Computed values

FeNiB$_2$ (Amm2, #38), uniaxially strained by -2% along [010] | MACE-MPA-0 (machine-learned potential) | volume: 7.8 Å³ per atom
AlGaB$_2$N$_4$ (Amm2, #38), uniaxially strained by -2% along [001] | MACE-MPA-0 (machine-learned potential) | volume: 8.3 Å³ per atom
trigonal Mg$_3$Bi$_2$ | AM05 | volume: 27.7 Å³ per atom
Pt$_3$NiSi$_4$ (Pm, #6), ε$_{biax}$ = -1% in the (001) plane | PBEsol | volume: 14.0 Å³ per atom
YNi2Si2 (I4/mmm), at 2 GPa | PW91 | volume: 14.9 Å³ per atom; vs measured: YNi2Si2 (I4/mmm) at ambient pressure: volume = 14.97 Å³/atom (diffraction)
CrVS$_4$ (P$\bar{6}$m2, #187) | LDA (remark: doubtful) | volume: 15.3 Å³ per atom
KScHf$_2$O$_6$ (Amm2, #38), at a pressure of 5 GPa | PBEsol | volume: 13.1 Å³ per atom
WS2 (P63/mmc), +1.2% biaxial strain in the (0001) plane | GFN1-xTB (tight binding) | volume: 17.4 Å³ per atom; vs measured: unstrained WS2 (P63/mmc): volume = 17.68 Å³/atom (diffraction)